[r2SCAN] InBiSe2 in Cm: density = 6.980 g/cm³, mean distance to the nearest neighbour = 2.930 Å, lattice constant a = 15.02 Å, lattice constant b = 8.657 Å, lattice constant c = 7.489 Å, β of the conventional cell = 109.6 °
[r2SCAN] tetragonal RhMn4Nb5 in P4/mmm (remark: doubtful: two programs disagree under PBEsol): refractive index at 589 nm = 4.935, extinction coefficient at 589 nm = 3.863
[r2SCAN+rVV10] CaH2O2 in P-3m1: shear modulus (Hill average) = 25.20 GPa, Young's modulus (Hill average) = 63.32 GPa, elastic constant C11 = 113.2 GPa, elastic constant C12 = 37.13 GPa, elastic constant C13 = 16.29 GPa [expt.: shear modulus = 20.9 GPa (single crystal, Brillouin scattering), Young's modulus = 51.4 GPa (single crystal, Brillouin scattering), C11 = 102 GPa (portlandite, single crystal, Brillouin spectroscopy), C12 = 30.2 GPa (single crystal, Brillouin scattering), C13 = 8.9 GPa (single crystal, Brillouin scattering)]
[r2SCAN] tetragonal CoV7 in I4/mmm: lattice constant a = 4.149 Å, lattice constant c = 11.80 Å, density = 6.795 g/cm³, mean distance to the nearest neighbour = 2.531 Å